Calculated properties

cubic TiCu5 in F-43m by EAM (force field) → volume 13.1 Å³/atom
trigonal arsenic(II) sulfide in P-3m1 by SevenNet-l3i5+D3(BJ) (machine-learned potential) → volume 19.7 Å³/atom [experiment: AsS (P21/c): volume 24.95 Å³/atom (293 K, diffraction)]